Computed values

formula	space group	case	functional	remark	volume [Å³ per atom]	measured
CuMoRu	I4mm	-	r2SCAN+rVV10	-	13.6	-
Cu2O10P2U	C2/m	+3% biaxial strain parallel to (010)	DFT-PBEsol	-	13.6	-
Mo3Se5Te3Ti	Cm	+1.5% biaxial strain parallel to (100)	r2SCAN+D3(BJ)	-	23.1	-
BrI2NbO	C2/m	at 2 gigapascals	rev-vdW-DF2	-	26.9	-
AlPt6Zr	P4/mmm	-	DFT-HSE06	-	15.4	-
BeGeP4SnZn	Aem2	-	DFT-PBEsol	doubtful: it relaxed to a cell whose proportions differ from the given one's by over 8%	19.7	-
NaCl-type BiU	-	-	SevenNet-l3i5 (machine-learned potential)	-	32.2	volume 32.22 Å³/atom (diffraction)
fcc Ar	Fm-3m	at 2 gigapascals	r2SCAN+D3(BJ)	doubtful	28.8	-